At the DFT-PBEsol level, W₃S₂Te₄ (P6̄m2) shows a calculated band gap of 0.00 eV.

According to hybrid DFT (HSE06), the (010) surface plane of HgZn₂Se₃ (Cc) (18.5 Å thin film) has a calculated band gap of 1.74 eV.

According to hybrid DFT (HSE06), a (110)-oriented film of Ti₅In₄ (roughly 7 Å in thickness, outermost In sites occupied by Pb) has a calculated band gap of 0.00 eV.

At the hybrid DFT (HSE06) level, Cd3Zn2S3Te2 (Cm) shows a calculated band gap of 1.46 eV.

At the hybrid DFT (HSE06) level, the (101) surface plane of alpha-cristobalite GeO₂ (8.2 Å thin film) shows a calculated band gap of 5.29 eV. Experimentally, bulk GeO2 (rutile, P42/mnm) has a band gap of 4.68 eV (10 K, optical absorption).

At the hybrid DFT (HSE06) level, the (110) surface plane of Rh₄PtAl₅ (P4/mmm) (8.3 Å thin film) shows a calculated band gap of 0.00 eV.

At the rVV10 level, a 2D slab of ZrSn₄S₂Se₈ (Cm) (1-layer slab) shows a calculated band gap of 0.18 eV.

According to hybrid DFT (HSE06), the (001) surface of Zr4CuSe4S4 (F-43m) (10.4 Å film) has a calculated band gap of 0.00 eV.